compound  space group  case  functional  remark  volume [Å³/atom]  experiment
monoclinic PtTiSe4  #11  -  rev-vdW-DF2  -  21.8  -
monoclinic ordered WSe1.25Te0.75  #8  biaxially strained by -0.8% in the (100) plane  PBE+D3(BJ)  -  21.2  -
KTiO3  P4mm  -  MACE-MPA-0 (machine-learned potential)  -  15.6  -
rhombohedral VBiKO4  #148  -  PBE+U  -  18.8  -
trigonal Nb2TaC3  #164  +1.2% uniaxial strain parallel to [0001]  PET-MAD-S 1.6 (machine-learned potential)  -  11.3  -
In4NPAs2  R3m  -  PET-MAD-S 1.6 (machine-learned potential)  -  24.2  -
rhombohedral GaS  #160  +3.6% uniaxial strain parallel to [0001]  PET-OMAD-S+D3(BJ) (machine-learned potential)  -  20.8  unstrained GaS (P63/mmc): volume 21.57 Å³/atom (diffraction)
1T-TaSe2  -  biaxially strained by -0.75% in the (0001) plane  rev-vdW-DF2  -  22.1  unstrained TaSe2 (P63/mmc): volume 21.75 Å³/atom (diffraction)
tetragonal BiSn  #119  -  PET-OMat-S (machine-learned potential)  -  31.7  -
monoclinic NbTaO5  #6  -  PET-OMAD-S (machine-learned potential)  -  13.8  -
orthorhombic LiAgS  #63  -  PBE+D3(BJ)  -  17.6  -
θ-TaN  P-6m2  -1.2% biaxial strain in the (0001) plane  PBE  -  10.7  unstrained TaN (P-6m2): volume 10.78 Å³/atom (diffraction)
Heusler Co2MnSb  #225  -  PBE  -  13.6  -
monoclinic SnAg2Au3  #12  biaxially strained by -1.2% in the (001) plane  LDA  -  17.4  -
tetragonal AlFeBi2O6  #123  pressure: 1.5 GPa  PBEsol  -  10.6  -
MgTiO3  R-3c  at 3 GPa  PBEsol  -  10.0  MgTiO3 (R-3) at ambient pressure: volume 10.25 Å³/atom (diffraction)
Pb2LaNbO6  Pmm2  -2% uniaxial strain along [001]  PBE  -  18.1  -
rock-salt HfN  #225  -  PBE  -  11.8  volume 11.53 Å³/atom (diffraction)
tetragonal ordered Ga0.5Al0.5N  #123  -  SevenNet-0 (machine-learned potential)  -  9.0  -
monoclinic LaAsTe3  #11  +1.5% uniaxial strain parallel to [100]  LDA  -  29.5  -
InN  -  -  r²SCAN  -  15.6  volume 15.39 Å³/atom (diffraction)
tetragonal SrK2H2Br2  #123  pressure: 2 GPa  PBE+D3(BJ)  -  27.7  -
cubic TiBaO3  -  biaxially strained by -3% in the (111) plane  rigid-ion Morse (force field)  -  12.2  unstrained TiBaO3 (Pm-3m): volume 12.86 Å³/atom (diffraction)
monoclinic ZrCl4  #13  -  r²SCAN+D3(BJ)  doubtful  27.3  volume 27.82 Å³/atom (diffraction)